[vdW-DF] TaMo3S8 [Imm2], -0.5% uniaxial strain parallel to [001]: computed E_gap = 0.00 eV
[HSEsol] ZnCdSeTe [Pmm2]: computed E_gap = 1.46 eV
[LAK] Nb3AsP2 [Cm], +2% biaxial strain in the (010) plane, other dimensions held: computed E_gap = 0.00 eV
[PBE0@PBE] SiO2 [P6222]: computed E_gap = 8.21 eV [experiment: SiO2 (phase not stated): band gap = 9.0 eV (300 K)]
[LDA+SOC] β-gallium mononitride: computed E_gap = 1.54 eV [experiment: band gap = 3.28 eV]
[DFT-PBE] Cs2AuInBr6 [Fm-3m], under 1.5 GPa: computed E_gap = 0.00 eV
[HSE06@PBE] GeSi2O6 [C222]: computed E_gap = 6.36 eV
[PBE0@PBE] CuAu-ordered Ga0.5In0.5P [P-4m2], under 1.5 GPa: computed E_gap = 2.40 eV [experiment: Ga0.5In0.5P (phase not stated) at ambient pressure: band gap = 1.86 eV (lattice-matched to GaAs; varies with ordering)]
[DFT-PBEsol] Fe2CoPd [P4mm], on the lattice of Fe2CoNi: computed E_gap = 0.00 eV
[DFT-PBEsol] yttrium orthoscandate [R-3c]: computed E_gap = 3.72 eV [experiment: YScO3 (phase not stated): band gap = 5.8 eV (film, co-sputtered on Ge)]
[GLLB-SC] GaAl2P3 [I-4m2]: computed E_gap = 2.71 eV
[DFT (LDA)] Ru5Co [P-6m2], same cell size and shape as Ru5Ir: computed E_gap = 0.00 eV